Calculated properties

α-MnSO4 by r2SCAN -> spin magnetic moment of Mn 4.20 Bohr magnetons [experimental value: ordered moment = 4.8 μB (for Mn, 4.2 K, neutron powder diffraction)]